Calculated properties

Crystal	Space group	System	Theory	Remark	Result	measured
orthorhombic GeS	Pnma, #62	-0.8% uniaxial strain along [001]	HSE06	-	calculated smallest direct gap 1.755 eV	unstrained GeS (Pnma): smallest direct gap 1.6 eV (single crystal, room-temperature absorption)
orthorhombic IrPt5Ge2Si	Amm2, #38	-	PBEsol	-	bulk modulus 210 GPa	-
triclinic KCsH2O2	P1, #1	-	PBEsol	-	static dielectric constant 9	-
orthorhombic Si7C	Amm2, #38	-3% biaxial strain in the (010) plane	r²SCAN	-	density of states within about 0.2 eV of the Fermi level 0.098 states/eV per atom; energy relative to the unstrained cell 21.72 meV/atom; mean in-plane stress, positive in tension -6.479 GPa	-
hexagonal Al2PtHf6	P-62m, #189	at 2 GPa	PET-MAD-S 1.6 (machine-learned potential)	-	lowest optical phonon at the zone centre (negative if imaginary) 81.25 cm⁻¹	-
gamma′-Ni3Al	Pm-3m	-	LDA	-	net magnetic moment 0.1 μB per atom	saturation moment per atom 0.0575 μB (L12)
hexagonal CdRbP	P-6m2, #187	-	PBEsol	doubtful: two programs disagree under PBEsol	mean lattice thermal conductivity at 300 K 1.969 W/(m K); lattice thermal conductivity across the c axis at 300 K 2.368 W/(m K); lattice thermal conductivity along the c axis at 300 K 1.172 W/(m K); mean lattice thermal conductivity at 300 K with a single isotope of each element 1.989 W/(m K)	-
monoclinic V2BaO6	C2/m, #12	-	MACE-MPA-0 (machine-learned potential)	-	volume 19 Å³ per atom	-